First-principles data

Task: estimate the r2SCAN+rVV10 result for HfPtSe2Te2 (P2/m).
Answer: electronic DOS in a window of about ±0.2 eV centered on the Fermi energy 0.219 states/eV per atom

Q: What does PBE+D3(BJ) give for 1T-titanium ditelluride (P-3m1) (on the lattice of ZrTe2)?
A: The electronic DOS in a window of about ±0.2 eV centered on the Fermi energy is 0.486 states/eV per atom, the mean Fermi velocity ⟨v_F⟩ is 3.594 10⁵ m/s, the Drude plasma energy ħω_p averaged over directions is 2.657 eV, the unscreened plasma energy in the basal plane is 2.874 eV, the unscreened plasma frequency along c is 2.159 eV and the direction-averaged ρλ is 29.70 10⁻¹⁶ Ω m².

Experiment gives Fe3Pt (Pm-3m) an ordered moment of 2.7 μB (for Fe).
Task: estimate the DFT (LDA) result for L12 Fe3Pt (Pm-3m).
Answer: electronic DOS in a window of about ±0.2 eV centered on the Fermi energy 1.474 states/eV per atom and largest on-site spin moment 0.000 μB

Experiment gives BaMn2As2 (ThCr2Si2 type, I4/mmm) at ambient pressure an ordered moment of 3.9 μB (for Mn).
Task: estimate the DFT (r2SCAN) result for tetragonal barium manganese arsenide (I4/mmm) (at 20 GPa).
Answer: electronic DOS in a window of about ±0.2 eV centered on the Fermi energy 0.491 states/eV per atom, spin polarization near E_F -8.59 % and largest on-site spin moment 2.161 μB

Task: estimate the rVV10 result for MoIrSe4 (P2/m).
Answer: electronic DOS in a window of about ±0.2 eV centered on the Fermi energy 0.703 states/eV per atom, spin polarization near E_F 35.67 % and largest on-site spin moment 1.054 μB

Task: estimate the DFT-PBE result for GaInN2 (P4/mmm) (remark: doubtful).
Answer: electronic DOS in a window of about ±0.2 eV centered on the Fermi energy 0.119 states/eV per atom

Task: estimate the DFT (r2SCAN) result for orthorhombic CaO3 (Pmm2).
Answer: electronic DOS in a window of about ±0.2 eV centered on the Fermi energy 0.196 states/eV per atom and mean Fermi velocity ⟨v_F⟩ 8.159 10⁵ m/s

In experiments on unstrained TiFeO3 (ilmenite, R-3), the ordered moment is 4 μB (for Fe).
Q: What does DFT-PBE give for ilmenite TiFeO3 (R-3) (-2.4% biaxial strain in the (0001) plane)?
A: The electronic DOS in a window of about ±0.2 eV centered on the Fermi energy is 0.450 states/eV per atom, the spin polarization near E_F is -100 %, the largest on-site spin moment is 3.549 μB, the elastic strain energy is 13.82 meV/atom and the mean in-plane stress σ_∥ (positive = tensile) is -8.643 GPa.

Q: What does DFT (r2SCAN) give for MoP (P-6m2)?
A: The electronic DOS in a window of about ±0.2 eV centered on the Fermi energy is 0.361 states/eV per atom and the mean Fermi velocity ⟨v_F⟩ is 6.591 10⁵ m/s.

Q: What does DFT-PBEsol give for hexagonal strontium digallide (P6/mmm) (remark: doubtful)?
A: The electronic DOS in a window of about ±0.2 eV centered on the Fermi energy is 0.452 states/eV per atom and the mean Fermi velocity ⟨v_F⟩ is 5.299 10⁵ m/s.

Q: What does SCAN give for NiAs-type molybdenum mononitride (remark: doubtful: the k-mesh, or the interpolation on it, may be too coarse)?
A: The electronic DOS in a window of about ±0.2 eV centered on the Fermi energy is 0.447 states/eV per atom.

Q: What does revPBE give for B2 PdCu (at 12 GPa) (remark: doubtful)?
A: The electronic DOS in a window of about ±0.2 eV centered on the Fermi energy is 0.642 states/eV per atom.

Task: estimate the SCAN result for cubic Cu3Ni (Pm-3m).
Answer: electronic DOS in a window of about ±0.2 eV centered on the Fermi energy 0.510 states/eV per atom

In experiments on Cs (Im-3m), the shear modulus is 0.65 GPa (bcc), the Young's modulus is 1.69 GPa (bcc), the C11 is 2.47 GPa (bcc, single crystal, 78 K) and the C12 is 2.06 GPa (cubic, single crystal, 78 K).
Task: estimate the DFT (LDA) result for bcc cesium.
Answer: electronic DOS in a window of about ±0.2 eV centered on the Fermi energy 1.182 states/eV per atom, mean Fermi velocity ⟨v_F⟩ 5.627 10⁵ m/s, isotropic shear modulus μ (Hill approximation) 0.81 GPa, VRH Young's modulus 2.17 GPa, elastic modulus C11 2.46 GPa and elastic modulus C12 2.00 GPa

Task: estimate the AM05 result for monoclinic Ag2Cu3NiSn2 (Pm) (-2.4% biaxial strain in the (001) plane).
Answer: electronic DOS in a window of about ±0.2 eV centered on the Fermi energy 0.339 states/eV per atom

Task: estimate the DFT (r2SCAN) result for tetragonal silver antimony telluride (P4/mmm) (remark: doubtful).
Answer: electronic DOS in a window of about ±0.2 eV centered on the Fermi energy 0.361 states/eV per atom and mean Fermi velocity ⟨v_F⟩ 5.221 10⁵ m/s